DFT results

DFT-LDA gives InGa2AlO6 (indium gallium aluminum oxide) (R3, no. 146) an a-axis length of 5.036 Å, a lattice parameter c of 13.51 Å, a density ρ of 6.335 g/cm3, an average nearest-neighbor distance of 1.921 Å and a mean Ga–neighbor distance (6 nearest neighbors) of 2.002 Å.
PBE+D3(BJ) predicts that WSeS (R3m) (2 + 2 superlattice) has a density ρ of 8.777 g/cm3, an average nearest-neighbor distance of 2.452 Å, an a-axis length of 3.220 Å, a lattice parameter c of 37.28 Å, a mean S–neighbor distance (3 nearest neighbors) of 2.413 Å and a mean Se–neighbor distance (3 nearest neighbors) of 2.531 Å.
GGA-PBEsol gives MnFeCo intermetallic (I4mm, no. 107) an a-axis length of 2.781 Å, a lattice parameter c of 8.466 Å, a density ρ of 8.607 g/cm3, an average nearest-neighbor distance of 2.414 Å and a mean Co–neighbor distance (8 nearest neighbors) of 2.416 Å.
In experiments on CaH2 (orthorhombic, Pnma), the formation enthalpy is -181.5 kJ/mol. PET-OMat-S+D3(BJ) (machine-learned potential) predicts that CaH2 (calcium hydride) (Fm-3m, no. 225) has an E_form of -0.63 eV atom⁻¹.
DFT-LDA gives a 2D sheet of InS (indium sulfide) (parallel-stacked bilayer, S on top of S) an electron affinity of 5.01 eV.
DFT-LDA gives a 2D sheet of GaSe (gallium selenide) an ionization energy of 6.03 eV.
PET-OMat-S (machine-learned potential) gives Li2AgSb (lithium silver antimonide) (F-43m, no. 216) an E_form of -0.46 eV atom⁻¹.
GGA-PBEsol predicts that K2PtSe2 (potassium platinum selenide) (Immm, no. 71) (remark: doubtful: it includes the strain energy of another functional's geometry) has an E_form of -0.89 eV atom⁻¹.
HSE03 gives a sheet of GeBi2SeTe3 (remark: doubtful) an ionization energy of 4.97 eV.
PET-OMat-S+D3(BJ) (machine-learned potential) predicts that Ba3PBi (P63/mmc, no. 194) has a cell volume per atom of 39.4 Å³ per atom.
PBE+D3(BJ) predicts that HfSn3S8 (Cm) has an a-axis length of 24.11 Å, a b lattice parameter of 3.645 Å, a lattice parameter c of 6.354 Å, a density ρ of 4.864 g/cm3, an average nearest-neighbor distance of 2.564 Å and an interaxial angle β in the conventional cell of 104.7 °.
MS2 gives MnP-type PdGe an electronic density of states near the Fermi level (within about 0.4 eV) of 0.288 states/eV per atom.
SCAN predicts that Ti4Al2BiSb (Pmm2) (2 + 2 superlattice) (remark: doubtful: it includes the strain energy of another functional's geometry) has an E_form of -0.27 eV atom⁻¹.
DFT-LDA gives a sheet of PtO2 (two layers, turned 180°, O over O) an ionization energy of 6.99 eV.
r²SCAN gives LaPtGe (lanthanum platinum germanide) (I41md, no. 109) an electronic density of states near the Fermi level (within about 0.4 eV) of 0.590 states/eV per atom.
GGA-PBEsol predicts that TiVGe2 (titanium vanadium germanide) (Immm, no. 71) has an electronic density of states near the Fermi level (within about 0.4 eV) of 0.646 states/eV per atom.
HSEsol predicts that a 2D sheet of MnS2 (manganese sulfide) (double layer, interlayer rotation 180°, S–S eclipsed across the interface) has a magnetization M of 1.00 Bohr magnetons per atom.
DFT-LDA predicts that Li2SrTaNbO7 (P4/mmm, no. 123) (2:2 superlattice) has a hole eff. mass (directional harmonic avg.) of 1.709 m_0.
DFT-LDA predicts that Cd2Sn2SSe2Te (Pmm2) (4 + 4 superlattice) has an electronic density of states near the Fermi level (within about 0.4 eV) of 0.152 states/eV per atom.
DFT-LDA gives a 2D sheet of PtClBr (2L, parallel, top-layer Br over bottom-layer Cl) an electronic density of states near the Fermi level (within about 0.2 eV) of 1.931 states/eV per atom.
PET-MAD-S 1.6 (machine-learned potential) predicts that CdZnSeTe (R3m, no. 160) has an E_form of -0.69 eV atom⁻¹.
r²SCAN gives a 2D sheet of WS2 (tungsten sulfide) (parallel-stacked bilayer, S on top of S) an electron affinity of 3.89 eV.
PBE+D3(BJ) predicts that HfZrS2Te2 (Pm) has a cell volume per atom of 26.1 Å³ per atom.
DFT-LDA gives Pb2Sn2SeSTe2 (P4/mmm) (1 + 1 superlattice) a density ρ of 7.348 g/cm3, an average nearest-neighbor distance of 3.026 Å, an a-axis length of 4.337 Å, a lattice parameter c of 12.23 Å, a mean Se–neighbor distance (6 nearest neighbors) of 3.093 Å and a mean S–neighbor distance (6 nearest neighbors) of 3.035 Å.
In experiments on AuSn4 (η, Aea2), the formation enthalpy is -38.7 kJ/mol (273 K). GGA-PBEsol gives eta-AuSn4 (Ccce, no. 68) (remark: doubtful: it includes the strain energy of another functional's geometry) an E_form of -0.11 eV atom⁻¹.
DFT-LDA gives a sheet of PbCl2 (two layers, parallel, Cl over a deeper Cl) an ionization energy of 7.12 eV.
PBE+D3(BJ) predicts that TaNbW2S4Se4 (Pm) (2 + 2 superlattice) has an electronic density of states near the Fermi level (within about 0.4 eV) of 0.449 states/eV per atom.
r²SCAN gives MoWGe2Si2 (Amm2, no. 38) (1:1 superlattice) (remark: doubtful: it includes the strain energy of another functional's geometry) an E_form of -0.17 eV atom⁻¹.
rev-vdW-DF2 predicts that a 2D sheet of CdBr2 (cadmium bromide) (2L, θ = 0°, Br aligned over a deeper Br atom) has an ionization energy of 7.35 eV.
GGA-PBEsol predicts that ScGaAl2O6 (Cm) (1 + 1 superlattice) has a mean Ga–neighbor distance (4 nearest neighbors) of 1.839 Å and a mean Sc–neighbor distance (4 nearest neighbors) of 2.059 Å.
r²SCAN gives Mg2Cu2SnSb (magnesium copper tin antimonide) (Pmn21, no. 31) (2:2 superlattice) a cell volume per atom of 19.6 Å³ per atom.
Experiment gives Ni (Fm-3m) a volume of 10.94 Å³/atom (293 K, diffraction). RPBE predicts that Ni (Fm-3m) has a cell volume per atom of 11.2 Å³ per atom.